First-principles data

r2SCAN+D4 predicts that Zn6MgO7 (space group No. 44) (ε_biax = +3% in the (001) plane) has an electron effective mass of 0.21 m₀. PBEsol gives paraelectric LiNbO3 (space group R-3c) a volumetric mass density of 4.638 g/cm^3, a mean distance to the closest neighbouring atom of 1.970 Å, a unit-cell edge length a of 5.184 Å, a cell length c of 13.65 Å and a shortest distance between niobium and a neighbouring atom of 1.981 Å. Experimentally, LiNbO3 (R-3c) has a = 5.138, c = 13.499 Å (diffraction). Experimentally, LiNbO3 (trigonal 3m, R3c) has a density of 4.64 g/cm³ (single crystal). PBEsol gives AlGa2PAs2 (space group No. 119) (ε_biax = -1.2% in the (100) plane) an atomic volume of 21.5 Å³/atom. PBE gives rock-salt TiN (space group Fm-3m) an atomic volume of 9.6 Å³/atom. Experimentally, it has a volume of 9.51 Å³/atom (diffraction). GFN1-xTB (tight binding) gives In3Al2NP4 (space group R3m) a compression modulus of 69 GPa. PET-OMat-S (machine-learned potential) predicts that Hf3As4 (space group No. 220) has a Voigt–Reuss–Hill shear modulus of 50.35 GPa, a VRH Young's modulus of 132.5 GPa, a C11 of 199.1 GPa, a C12 of 80.64 GPa, a C44 of 45.18 GPa and a ν_H of 0.316. optB88-vdW predicts that cubic BaTiO3 (space group Pm-3m) (+1.5% biaxial strain in the (001) plane, other dimensions held) has an electron effective mass of 0.61 m₀. In experiments on unstrained BaTiO3 (phase not stated), the electron mass is 10 m_e (smallest effective mass, slightly oxygen-deficient). HSE06@PBE gives α-lithium aluminum oxide (uniaxial strain ε = -0.5% along [0001]) a theoretical minimum direct band gap of 8.150 eV. PBE predicts that tetrataenite (FeNi) (ε_biax = +1% in the (001) plane) has an atomic volume of 11.5 Å³/atom. In experiments on unstrained FeNi (P4/mmm), the volume is 11.49 Å³/atom (diffraction). TPSS gives Zr2LaNaO6 (space group No. 123) (remark: doubtful: it includes the strain energy of another functional's geometry) a formation energy of -3.22 eV atom⁻¹. PBEsol gives TiTa2Nb2N5 (space group C2/m) (+3% biaxial strain in the (010) plane) a longest Ti–neighbour distance in the first coordination sphere of 2.301 Å and a perpendicular strain ε_⊥ along the (010) normal of -1.230 %. Tersoff (force field) gives gallium nitride (GaN) (uniaxial strain ε = -1% along [0001]) a strain energy per atom of 1.148 meV per atom and an applied uniaxial stress (σ > 0 for tension) of -3.212 GPa. PET-MAD-S 1.6 (machine-learned potential) predicts that AlIn3P4 (space group No. 38) (uniaxial strain ε = +1% along [010]) has a strain energy per atom of 0.662 meV per atom and an applied uniaxial stress (σ > 0 for tension) of 0.878 GPa. HSE06@PBE predicts that CdI2-type MgI2 (space group P-3m1) (+2.25% shear strain between [1-100] and [11-20]) has a theoretical E_gap of 4.35 eV. PBE gives VNbTa4C4 (space group No. 12) an atomic volume of 12.5 Å³/atom. optB88-vdW predicts that CuLaBaBO5 (space group No. 100) ([001], [100] shear strain component = +1.5%) has a near-Fermi-level density of states (DOS, window half-width ≈ 0.4 eV) of 0.105 states/eV per atom. LDA predicts that tetragonal bismuth oxide iodide (space group No. 129) has a compression modulus of 38 GPa. MACE-MPA-0 (machine-learned potential) predicts that NbHf5C6 (space group No. 12) has a frequency of the lowest Γ-point optical mode (negative values denote imaginary frequencies) of 117.7 cm-1. LDA predicts that zinc-blende SiGe (ε_biax = -1% in the (001) plane) has a theoretical E_gap of 0.32 eV. In the lab, Si0.5Ge0.5 (alloy, amorphous) shows an optical gap of 1.45 eV (film, hydrogenated a-Si,Ge:H, about 50 at.% Ge, glow discharge, Tauc plot). PBE predicts that a 2D form of chromium tribromide (CrBr3) has an E_vac − E_VBM of 6.29 eV. MACE-MPA-0 (machine-learned potential) gives CaMgHfGe2 (space group Cmmm) (+2% biaxial strain in the (001) plane) a strain energy per atom of 6.011 meV per atom and a direction-averaged in-plane stress σ_ip (positive for tension) of 2.233 GPa. PET-MAD-S 1.6 (machine-learned potential) gives ReTi (space group No. 65) (remark: without LO-TO splitting) a highest optical phonon frequency at Γ of 262 cm-1. PBEsol predicts that La3YO6 (space group P3m1) has an atomic volume of 15.3 Å³/atom. PBEsol gives Ba2Cu2PSb (space group P-6m2) (+1% biaxial strain in the (0001) plane) a theoretical E_gap of 0.00 eV. revPBE predicts that manganese(II) sulfide (MnS) (space group No. 36) has a maximum local spin moment of 3.849 μB. In experiments on MnS (α, Fm-3m), the ordered moment is 5 μB (for Mn, 4.2 K). PBEsol gives Al3P2As (space group No. 31) (remark: doubtful: it includes the strain energy of another functional's geometry) a formation energy of -0.52 eV atom⁻¹. PBE predicts that Zr2Fe2AsI (space group R3m) has a theoretical E_gap of 0.53 eV. PBE gives NbAl2 (space group I4/mmm) a near-Fermi-level density of states (DOS, window half-width ≈ 0.2 eV) of 0.722 states/eV per atom and an avg. Fermi velocity v_F of 4.467 10⁵ m/s. SevenNet-0 (machine-learned potential) predicts that B20 RuGe (space group No. 198) has an atomic volume of 14.7 Å³/atom. r2SCAN+D3(BJ) gives GaInSSe (space group No. 160) a theoretical E_gap of 0.92 eV. TPSS gives ZrNbCN (space group No. 160) (in the unit cell of HfZrCN) a near-Fermi-level density of states (DOS, window half-width ≈ 0.2 eV) of 0.356 states/eV per atom and an avg. Fermi velocity v_F of 6.277 10⁵ m/s. PBE gives Ti3Pt3Ni2 (space group Ibam) a total magnetic moment per atom of 0.00 μB per atom.